How well do first-principles methods describe BaPbO3 (C2/m)?

### Volume
| source | value | notes |
|---|---|---|
| r2SCAN+rVV10 | 17.45 Å³/atom | calculated |
| DFT-PBEsol | 17.56 Å³/atom | calculated |
| MACE-MPA-0+D3(BJ) (machine-learned potential) | 17.89 Å³/atom | calculated |
| DFT-r2SCAN | 17.73 Å³/atom | calculated |
| expt. | 15.47 Å³/atom | diffraction |